Computed values

Q: What does r²SCAN+rVV10 give for SnBiAsTe (R3m, #160)?
A: The magnetic moment is 0.00 Bohr magnetons per atom.

Task: estimate the r2SCAN result for Mn4Ni4As3P (P-43m, #215).
Answer: largest local moment 3.81 μ_B, J_s 1.08 T, modulus of the electron spin polarization P(E_F) 92 % and lowest energy among non-FM spin configurations, referenced to FM 146 meV per magnetic atom

Task: estimate the r2SCAN result for LiLa2Cd (Fm-3m, #225).
Answer: formation energy from the elements -0.16 eV/atom

Task: estimate the RPBE against the same mixture result for Pb2S3 (Pnma, #62) (compare: mixture).
Answer: ΔE_RPBE vs. competing-phase mixture 242 meV atom⁻¹

Task: estimate the evGW0 result for Zr3TiO8 (I-42m).
Answer: calculated E_gap 5.89 eV

Task: estimate the PET-OMATPES, in a cluster expansion on structures that the potential relaxed and DFT didn't result for Fe2Ir2Al (I4/mmm, #139) (pair: Al Fe) (remark: or higher).
Answer: temperature for complete loss of chemical long-range order from an MLIP cluster expansion (CE) 4000 K

Q: What does r²SCAN+U give for CuMnF4 (P2/c, #13)?
A: The largest local moment is 4.12 μ_B, the J_s is 0.58 T and the lowest energy among non-FM spin configurations, referenced to FM is -90 meV per magnetic atom.

Task: estimate the r²SCAN+rVV10 result for Co2PdS3 (P4_2/mmc, #131).
Answer: largest local moment 2.09 μ_B, J_s 0.00 T and lowest energy among non-FM spin configurations, referenced to FM -176 meV per magnetic atom

Q: What does r2SCAN give for Sr2CaWO6 (C2/m, #12)?
A: The formation energy from the elements is -3.05 eV/atom.

Q: What does HSE06 give for RbLu2AsS2 (P-3m1, #164)?
A: The calculated E_gap is 1.26 eV.

Q: What does r2SCAN give for LaRhTe (F-43m)?
A: The calculated E_gap is 0.92 eV.

Task: estimate the r2SCAN result for NaTa2Se6 (C2/m, #12).
Answer: volume 25.1 Å³ per atom

Task: estimate the r2SCAN result for MnCoB (Fmmm, #69).
Answer: density 7.58 g/cm^3, energy above the convex hull of competing phases 152 meV atom⁻¹, cohesive energy per atom 4.94 eV/atom and total DOS at the Fermi energy 0.35 per eV per atom

Q: What does r²SCAN+rVV10 give for CsRb2Au(N3)2 (P4/nbm)?
A: The magnetic moment is 0.00 Bohr magnetons per atom.

Task: estimate the r2SCAN result for Cs2CdPdF6 (I4/mmm, #139).
Answer: magnetic moment 0.00 Bohr magnetons per atom

Task: estimate the a fit to the RPA's screening (on r²SCAN's bands) result for RaSr2SeBr4 (I4/mcm, #140).
Answer: screening parameter 1.24 Å⁻¹

Task: estimate the r²SCAN+rVV10 result for K2Te5 (Cmce, #64).
Answer: magnetic moment 0.00 Bohr magnetons per atom

Task: estimate the r2SCAN result for RhO(OH) (Pmn21).
Answer: calculated minimum direct band gap 1.62 eV

Task: estimate the r²SCAN+rVV10 result for TlPrHg2Te4 (P3m1).
Answer: density 7.33 g/cm^3

Measurements on FeCl3 (R-3) find a volume of 23.04 Å³/atom (diffraction).
Q: What does r²SCAN+U+rVV10 give for FeCl3 (Imm2)?
A: The volume is 26.3 Å³ per atom.

Q: What does r²SCAN+rVV10 give for Cu2Cl3 (Imm2, #44)?
A: The K_0 is 24 GPa.

Q: What does the free ion's multiplets give for Na2EuScO4 (R-3m)?
A: The effective magnetic moment of the free f ion at 300 K is 3.1 μ_B.

Q: What does HSE06 give for Ba3Si2O7 (C2, #5)?
A: The magnetic moment is 0.00 Bohr magnetons per atom.

Task: estimate the r²SCAN linear response, Monte Carlo result for RbPtF3 (Pm-3m, #221).
Answer: antiferromagnetic ordering temperature T_N from linear-response exchange parameters 795 K